We ran r²SCAN on Rb$_{3}$Au$_{7}$ (space group Cmmm) (non-spin-polarized) and found that its ρ$_{calc}$ is 9.86 g/cc, its E$_{coh}$ is 2.93 eV per atom and its DOS at E$_{F}$ is 0.213 per eV per atom. We ran G0W0 from HSE06 (with r²SCAN's spin-orbit coupling added) on chalcopyrite cadmium germanium arsenide (start: HSE06) and found that its smallest direct quasiparticle gap from G0W0 on top of HSE06, including SOC is 0.57 eV and its smallest vertical gap relative to the band gap E$_{g}$, both from HSE06-based G₀W₀ with spin-orbit effects included is 0.00 eV. When CrB-type manganese monoboride (double counting: fixed, bands: r2scan, kelvin: 600) is calculated with r²SCAN+DMFT at 600 K with a fixed double counting, paramagnetic, the charge gap of the paramagnetic DMFT solution is 0.0 eV and the largest instantaneous local magnetic moment along one axis from DMFT is 2.17 μB. In the lab, MnB (Pnma) shows a band gap of 0 eV (a metal, no gap). We ran r²SCAN on CeRhGe (space group Pnma) and found that its cell volume per atom is 19.5 A^3/atom. In experiments on it, the volume is 19.69 Å³/atom (diffraction). When the (0001) surface plane of Hf$_{5}$CuSn$_{3}$ (space group P6$_{3}$/mcm) is calculated with r²SCAN, the work function φ is 3.56 eV. When the (02-21) surface of KLi2YI6 (space group R3) is calculated with r²SCAN+rVV10 (remark: perhaps lowered by a distortion), the surface energy per unit area is 0.21 J m-2. When Sb8Se3S9 (space group P-1) is calculated with HSE, the theoretical bandgap energy is 1.68 eV. We ran r²SCAN on the (111) surface plane of Li$_{6}$O(AsO$_{4}$)Br (space group F-43m) (remark: may be polar) and found that its surface energy per unit area is 0.87 J m-2. We ran r²SCAN on ThRu (space group Cmcm) and found that its ΔE$_{f}$ is -0.54 eV per atom. When it is measured, the formation enthalpy is -121.8 kJ/mol, or -0.6312 eV/atom (orthorhombic, 298 K). We ran r²SCAN+rVV10 on CsBaBi (space group F-43m) and found that its theoretical bandgap energy is 1.72 eV. When Sr$_{2}$AlO$_{3}$F (space group P4/nmm) (gap: HSE06, wavelength: 589, thickness: 500) is calculated with r²SCAN, the theoretical Kane parameter E$_{p}$ for the transition across the lowest direct bandgap is 0.00 eV. We ran HSE on MgGa2SnN4 (space group I-42m) and found that its theoretical smallest direct gap is 2.40 eV and its theoretical band gap in the presence of spin-orbit coupling is 2.39 eV. We ran r²SCAN on La3Mn4Sn4 (space group Immm) and found that its bulk modulus is 66 GPa. When Ti$_{5}$Sb (space group C2/m) is calculated with r²SCAN, the cell volume per atom is 17.9 A^3/atom. We ran r²SCAN on the (121) surface plane of perovskite yttrium scandate and found that its surface energy per unit area is 1.35 J m-2. When Ag$_{2}$BeSiTe$_{4}$ (space group I-4) is calculated with HSE, the theoretical smallest direct gap is 1.83 eV.